Simulation summary

With HSE06@PBE, we obtain for In2S3 (R-3m) (-1.5% (0001) biaxial strain) a calculated energy band gap of 1.31 eV. In the lab, unstrained In2S3 (I41/amd) shows a band gap of 2.12 eV (powder, optical characterisation).
With HSE06@PBE, we obtain for a 2D sheet of GaSbSe2Te (+4.5% equibiaxial in-plane strain) a calculated energy band gap of 0.47 eV.